Computed values

When a (100) film of TiZr (about 8 Å thick ({11-20} on the underlying hexagonal axes), with Ga for the outermost Ti) is calculated with RPBE, the density of states N(E) averaged over approximately EF ± 0.2 eV is 1.350 states/eV per atom, the spin polarization ratio near the Fermi energy is -0.40 % and the largest atomic spin magnetic moment is 0.338 μB. We ran PBE on a (010)-oriented orthorhombic ordered W0.5Mo0.5Si2 surface (space group #65) (11.8 Å film) and found that its density of states N(E) averaged over approximately EF ± 0.2 eV is 0.414 states/eV per atom. We ran r2SCAN on a (010)-oriented orthorhombic ordered Sn0.5Ge0.5O2 surface (space group #65) (9.8 Å film) and found that its conduction band minimum below the vacuum level is 6.1 eV. When a (001)-oriented B20 RuGe surface (space group #198) (9.7 Å film) is calculated with HSE06, the computed VBM–CBM gap is 0.0 eV. Experimentally, bulk RuGe (B20 cubic, P213) has a band gap of 0.15 eV (ceramic, electrical resistivity). We ran PBE on a (10-10)-oriented α-Sc surface (8.6 Å film) and found that its work function is 3.5 eV. When Sc (P63/mmc) is measured, the work function is 3.5 eV. When a sheet of BiTeI (space group P3m1) (2 layers) is calculated with r2SCAN+SOC, the computed min. direct gap is 0.521 eV. When bulk BiTeI (P-3m1) is measured, the band gap is 0.38 eV. We ran PBEsol on wurtzite BP (space group P63mc) and found that its V/N is 12 Å^3/atom. In the lab, BP (F-43m) shows a volume of 11.77 Å³/atom (diffraction). We ran PBE on WMo3N2 (space group Imm2) and found that its E_f is -0.3 eV atom⁻¹.